| Crystal | Space group | System | Functional | Remark | Result | observed |
|---|---|---|---|---|---|---|
| SnPb4S2Te3 | Cm | - | r2SCAN | - | bulk modulus K 32 GPa | - |
| ZnAl2O4 spinel | Fd-3m | -1% biaxial strain in the (110) plane | r2SCAN+D3(BJ)-ATM | - | softest optical mode frequency at q = 0 (negative if unstable) 195.4 1/cm; average electronic part of the relative permittivity 3.207; mean long-wavelength refractive index 1.791 | unstrained ZnAl2O4 (gahnite, Fd-3m): refractive index = 1.8 (at 589 nm, approximate value) |
| ZrAgIn | F-43m | - | RPA@r2SCAN | - | formation energy -0.09 eV/atom | - |
| Mo2PtPd3 | Pmm2 | - | optB88-vdW | - | calculated Eg 0.00 eV | - |
| PdAg2F6 | P-31m | - | WC | - | calculated Eg 1.01 eV | - |
| LaZnAl3 | I-4m2 | - | PBEsol | - | theoretical density 4.701 g/cm3; average nearest-neighbor distance 2.711 angstrom; a-axis length 4.298 angstrom; cell length c 10.91 angstrom; average distance from the Al site to the atoms in its nearest-neighbour shell 2.589 angstrom | - |
| RbICl2 | R-3m | - | HSE06 | without LO-TO splitting | highest Γ-point phonon frequency 269 1/cm | - |
| AlCl3 | R-3 | at 6 GPa | HSE06+D3 | - | calculated Eg 6.69 eV | - |
| NaAlSe2 | P-3m1 | - | HSE06 | - | calculated direct band gap 3.241 eV; reciprocal of the direction-averaged inverse hole effective mass 0.506 mₑ | - |
| HgSn2ZnS4 | C2/m | - | PBEsol | - | calculated direct band gap 0.740 eV | - |
| Sc2S | P4/nmm | - | r2SCAN | - | volume 20.5 Å³/atom | - |
| N | C2221 | at 1 GPa | MACE-MPA-0+D3(BJ) (machine-learned potential) | without LO-TO splitting | highest Γ-point phonon frequency 2434 1/cm | N2 (Pa-3) at ambient pressure: highest zone-centre phonon = 2328 cm⁻¹ (Raman) |